First-principles data

GGA-PBEsol run on Mn2RuC6N6 in P-31m finished: calculated smallest direct gap = 1.911 eV
HLE17 run on GaAl3SbAs3 in P3m1, -1.2% biaxial strain in the (0001) plane finished: calculated smallest direct gap = 0.387 eV
r²SCAN run on SiO₂ (silicon(IV) oxide) in Cc, monoclinic, +1.5% biaxial strain parallel to (001), zero out-of-plane strain finished: calculated smallest direct gap = 6.254 eV [experimental value: unstrained SiO2 (P42/mnm): optical gap = 8.75 eV (single crystal, 290 K, optical absorption threshold)]
rVV10 run on C₁₀H₂₂ (decane) in P1̄, triclinic finished: calculated smallest direct gap = 6.549 eV
CAM-B3LYP run on orthorhombic plumbous oxide, -1.6% [001] uniaxial strain finished: calculated smallest direct gap = 6.294 eV [experimental value: unstrained PbO (P4/nmm): smallest direct gap = 2.84 eV (300 K, optical absorption)]
DD-RSH-CAM run on C₃H₆MoN₂O₆ in P2₁/m, monoclinic, 4.5 GPa finished: calculated smallest direct gap = 5.402 eV
HSE03 run on Hg2Zn3S4Se in I-4m2 finished: calculated smallest direct gap = 1.532 eV
HSE run on Al2PN in Amm2 finished: calculated smallest direct gap = 1.062 eV
DD-RSH-CAM run on zinc-blende ZnO, applied [110]–[001] shear of +2.25% (remark: doubtful: differences from other cells or methods may come from unequal k-meshes, smearings or other settings) finished: calculated smallest direct gap = 3.178 eV, median energy of the optical transitions = 10.27 eV [experimental value: unstrained ZnO (zinc blende, F-43m): band gap = 3.27 eV]
HSE06+D3 run on WCl₆ (tungsten(VI) chloride) in R3̄, rhombohedral, applied [11̄00]–[112̄0] shear of +4.5% finished: calculated smallest direct gap = 2.837 eV, energy relative to the unstrained cell = 0.568 meV/atom, shear stress = 0.142 GPa
r2SCANh run on C₅H₁₀N₂O₂ in C2/c, monoclinic finished: calculated smallest direct gap = 6.660 eV
evGW0@PBEsol run on MoS₂ (moly disulfide) in P6̄m2, hexagonal, 2 GPa finished: calculated smallest direct gap = 2.300 eV, median energy of the optical transitions = 4.859 eV
B1WC run on LiYbO₂ (lithium ytterbium oxide) in I4₁/amd, tetragonal (remark: 4f levels left out) finished: calculated smallest direct gap = 6.013 eV
HSE06@PBE run on As2Se3, sheet, -1.2% biaxial strain in its plane finished: calculated smallest direct gap = 1.399 eV
GW (G₀W₀@PBEsol) run on gallium niobium fluoride GaNbF₈ in Cmmm, orthorhombic finished: calculated smallest direct gap = 7.809 eV, median energy of the optical transitions = 15.54 eV
rev-vdW-DF2 run on CaAt₂ (calcium astatide) in P3̄m1, trigonal finished: calculated smallest direct gap = 2.892 eV
HSE06+D3 run on ZrS₃ (zirconium trisulphide) in P2₁/m, monoclinic finished: calculated smallest direct gap = 2.038 eV, hole mass (harmonic mean over directions) = 0.709 m_e [experimental value: smallest direct gap = 2.57 eV (ZrSe3 type, single crystal, E perpendicular to b, optical absorption), hole mass = 0.87 m_e (along b, nano-ARPES)]
HSE06@PBE run on ordered W₀.₇₅Mo₀.₂₅O₃ in Pmm2, orthorhombic, 12 GPa finished: calculated smallest direct gap = 2.046 eV
r2SCAN+D3(BJ) run on ordered Ga₀.₆₂₅Al₀.₃₇₅Te₀.₁₂₅Se₀.₈₇₅ in P3m1, trigonal, ε_biax = -0.75% in the (0001) plane finished: calculated smallest direct gap = 1.006 eV
LDA run on ordered Cs₂Cd₀.₅Zn₀.₅Ge in C2/m, monoclinic finished: calculated smallest direct gap = 0.281 eV
WC run on thallium scandium fluoride TlScF₆ in R3̄, rhombohedral finished: calculated smallest direct gap = 4.047 eV
HSE12s run on PbZrO₃ (lead(II) zirconate) in R3̄c, rhombohedral finished: calculated smallest direct gap = 3.896 eV
evGW@r2SCAN run on CdB₂O₄ (cadmium metaborate) in I4/m, tetragonal, -1.2% [001] uniaxial strain finished: calculated smallest direct gap = 6.666 eV
PBEsol+D3 run on ordered RbSr₀.₅Ca₀.₅As₀.₅P₀.₅ in Pm, monoclinic, +3% [100] uniaxial strain finished: calculated smallest direct gap = 1.105 eV
HSE run on Ag₃AsO₄ (trisilver arsenate) in R3c, rhombohedral, +0.5% [112̄0] uniaxial strain finished: calculated smallest direct gap = 1.420 eV [experimental value: unstrained Ag3AsO4 (P-43n): band gap = 1.6 eV (powder)]
HSE run on Cd₆K₃Rb₃AsP₅ in P31m, trigonal finished: calculated smallest direct gap = 0.875 eV, hole mass (harmonic mean over directions) = 0.153 m_e
r2SCAN+rVV10 run on strontium lead bromide SrPb₂Br₆ in R3̄m, rhombohedral finished: calculated smallest direct gap = 2.999 eV
r2SCAN+rVV10 run on cesium lead telluride Cs₂PbTe₂ in Ibam, orthorhombic, ε_biax = +2.4% in the (001) plane finished: calculated smallest direct gap = 1.887 eV
M06 run on Al₂SSe₂ in I4₁md, tetragonal finished: calculated smallest direct gap = 4.214 eV
PBE0 run on C₃H₉BrSn in P2₁/m, monoclinic finished: calculated smallest direct gap = 6.448 eV
rVV10 run on CSe₂ (carbon diselenide) in P4₂/mnm, tetragonal, 4 GPa finished: calculated smallest direct gap = 1.409 eV
LDA run on 9R-zinc monosulfide finished: calculated smallest direct gap = 1.927 eV [experimental value: ZnS (zinc blende, F-43m): band gap = 3.7 eV]